First-principles data

SevenNet-l3i5 (machine-learned potential) gives AgCu2Al in P3m1 (at 7.5 GPa) a volume of 13 Å³ per atom.
MACE-MPA-0 (machine-learned potential) predicts that hexagonal SiO2 in P6_222, No. 180 has a volume of 14 Å³ per atom. In experiments on it, the volume is 13.23 Å³/atom (diffraction).
DFT-PBEsol predicts that rhombohedral In3AlAs3Sb in R3m, No. 160 has a volume of 28 Å³ per atom.
SevenNet-l3i5 (machine-learned potential) gives hexagonal nickel arsenide NiAs in P6_3/mmc, No. 194 (from an initial WZ structure) a volume of 17 Å³ per atom. In the lab, NiAs (P63/mmc) shows a volume of 14.07 Å³/atom (diffraction).